Calculated properties

HfGe (Fm-3m, #225) by PBEsol → electronic DOS in a window of about ±0.2 eV centered on the Fermi energy 0.269 states/eV per atom, average vF 4.864 10⁵ m/s, ħω_p (directional average) 2.858 eV, ⟨ρλ⟩ (orientational average) 32.30 10⁻¹⁶ Ω m²
CsPSO2 (Immm, #71) by PBEsol+D3(BJ) (remark: doubtful: it relaxed to a cell whose proportions differ from the given one's by over 8%) → formation energy -1.73 eV per atom
Sc2Au3Ag (P4mm, #99) by SCAN+rVV10 → electronic DOS in a window of about ±0.4 eV centered on the Fermi energy 0.314 states/eV per atom
ordered AlP0.2As0.4Sb0.4 (Imm2, #44) by PBEsol → frequency of the lowest Γ-point optical mode (negative values denote imaginary frequencies) 57.15 cm-1
Au4Pd3 (I4/mmm, #139) by SevenNet-l3i5 (machine-learned potential) → formation energy -0.06 eV per atom
Sr2RuGa (R3m, #160) by r2SCAN → e-ph resistivity at 300 K (I ∥ ab) 20.43 micro-ohm cm, phonon-limited electrical resistivity ρc at 300 K 38.50 micro-ohm cm, λe-ph 0.338, 300 K electron mean free path 8.604 nm
silica (SiO2) (Pbca, #61) by PET-MAD-S 1.6 (machine-learned potential) → mean atomic volume 8.0 A^3/atom [expt.: SiO2 (P3221): volume = 12.55 Å³/atom (diffraction)]
Ni2PtPd (P4/mmm) by SOGGA → formation energy -0.03 eV per atom
ordered Ga0.5Al0.5BP2 (Pm, #6), -2.4% (100) biaxial strain, out-of-plane dimension fixed by PBE0 → calculated direct band gap 1.698 eV, E_strained − E_unstrained 18.47 meV atom⁻¹, mean in-plane normal stress in the tension-positive convention -8.195 GPa
GeIBr2 (C2/m), at 6 GPa by RS-DDH → calculated direct band gap 3.347 eV
MoP2 (C2/m), -1.5% biaxial strain in the (001) plane by PBEsol (remark: without LO-TO splitting) → highest phonon wavenumber at q = 0 (without LO–TO splitting) 501 cm-1
ordered Mg0.2Zn0.8S0.6Te0.4 (Imm2, #44), uniaxially strained by -1% along [100] by HSE06 → calculated electronic band gap 1.88 eV
Mg2ZnN2 (C2/m, #12) by r2SCAN (remark: without LO-TO splitting) → highest phonon wavenumber at q = 0 (without LO–TO splitting) 687 cm-1
NiAu (P4/nmm, #129) by r2SCAN → mean atomic volume 14.1 A^3/atom
V2GaC MAX phase, uniaxially strained by +1.2% along [11-20] by r2SCAN → frequency of the lowest Γ-point optical mode (negative values denote imaginary frequencies) 99.36 cm-1
Cd3STeSe (Cm, #8) by PBEsol+D3(BJ) (remark: doubtful: the gap is so narrow that the bands may be inverted) → hole eff. mass (directional harmonic avg.) 0.124 m0
BaAlGaB2O7 (R3, #146) by MGGAC → electron effective mass 0.57 m0
Li2HgSiSe4 (I-42m, #121) by PBEsol → hole eff. mass (directional harmonic avg.) 1.270 m0, Hill shear modulus 14.11 GPa, Young's modulus (Voigt–Reuss–Hill average) 37.61 GPa, elastic tensor component C11 55.45 GPa, elastic tensor component C12 37.60 GPa, elastic tensor component C13 28.54 GPa
ordered AlAs0.25Sb0.75 (P-4m2, #115), uniaxially strained by -2% along [100] by TPSS → mean atomic volume 27.8 A^3/atom
Co2SnSi2 (P-3m1, #164) by r2SCAN → mean atomic volume 13.8 A^3/atom
MoIrCuAl3 (P2/m, #10) by PBEsol (remark: without LO-TO splitting) → highest phonon wavenumber at q = 0 (without LO–TO splitting) 393 cm-1
GaAl6Sb3As4 (C2/m, #12) by PET-OMat-S (machine-learned potential) → frequency of the lowest Γ-point optical mode (negative values denote imaginary frequencies) 33.64 cm-1
ordered ZnYCuAs1.5P0.5 (Cm, #8) by PET-MAD-S 1.6 (machine-learned potential) → bulk modulus B0 82 GPa
Ta2VFe3 (R-3m, #166) by r2SCAN-L (remark: doubtful) → calculated electronic band gap 0.00 eV
Y3Co2Ni (P4/mmm, #123) by r2SCAN → electronic DOS in a window of about ±0.4 eV centered on the Fermi energy 0.473 states/eV per atom, DOS spin polarization near EF 16.18 %, highest spin moment of any atom 1.323 μ_B
Co4Al3Sn (P4/mmm, #123) by HSE06 → frequency of the lowest Γ-point optical mode (negative values denote imaginary frequencies) 77.80 cm-1
SrGeP2 (I-42d, #122) by GW (G₀W₀@r2SCAN) → calculated electronic band gap 1.50 eV
Bi4Sb2Se3 (P-3m1, #164) by HSE06+D3 → calculated direct band gap 0.873 eV
alpha-tin, +4.5% shear deformation between [110] and [001] by r2SCAN → electronic DOS in a window of about ±0.2 eV centered on the Fermi energy 0.047 states/eV per atom, E_strained − E_unstrained 6.811 meV atom⁻¹, shear stress τ 1.358 GPa
CuAg (Pmmn), on the lattice of AuAg by mBEEF → electronic DOS in a window of about ±0.2 eV centered on the Fermi energy 0.281 states/eV per atom, average vF 11.02 10⁵ m/s
Sr2ZnPBi (P2_1/m, #11) by M06-SX → calculated direct band gap 0.845 eV
InAlSb2 (P-4m2) by LDA → calculated electronic band gap 0.57 eV